Formula, Symmetry, System, Functional, Average volume per atom [Å^3/atom], measured
Ca3Fe2O5I2, "I4/mmm, No. 139", -, MACE-MPA-0 (machine-learned potential), 20.0, -
Al6C3N2, "R-3m, No. 166", -1% uniaxial strain along [1-100], PBEsol, 11.2, unstrained Al6C3N2 (R-3m): volume = 11.08 Å³/atom (diffraction)
TlSe-type InGaSe2, "I4/mcm, No. 140", +1.2% biaxial strain in the (001) plane, HSEsol+SOC, 25.3, -
Mg2CuGaSe4, Fmm2, -, HSE06, 24.2, -
SiN, "Pnnm, No. 58", at 8 GPa, PBEsol+D3(BJ), 11.5, -
SrCa3Pt2Pd, R3m, R3m order with 50% unlike pairs, PBEsol, 24.2, -
In2NP, "R3m, No. 160", at 8 GPa, PET-MAD-S 1.6 (machine-learned potential), 18.8, -
TiNbMo14, "Cmmm, No. 65", +1.5% uniaxial strain along [001], r2SCAN, 15.9, -
Ga4Al3P6As, R3m, -, PBEsol, 20.6, -
CaSn2S3, "P-3m1, No. 164", at 1.5 GPa, HSE06, 23.9, -
TaW5Mo, "Fmm2, No. 42", -, EAM (force field), 16.1, -
FeTeCl7, P1, at 4 GPa, r²SCAN+D3(BJ), 23.5, FeTeCl7 (P1) at ambient pressure: volume = 29.35 Å³/atom (diffraction)
RuGa2, "Fddd, No. 70", -0.5% biaxial strain in the (001) plane, PBEsol, 13.8, -
TaV5Nb, "P-1, No. 2", at 10 GPa, PBEsol, 13.7, -
TaRuW2Mo2, I4/mmm, -, PET-OMat-S (machine-learned potential), 16.0, -
LiNbO3-type TiMnO3, -, at 10 GPa, PBEsol, 10.0, TiMnO3 (R-3) at ambient pressure: volume = 10.89 Å³/atom (diffraction)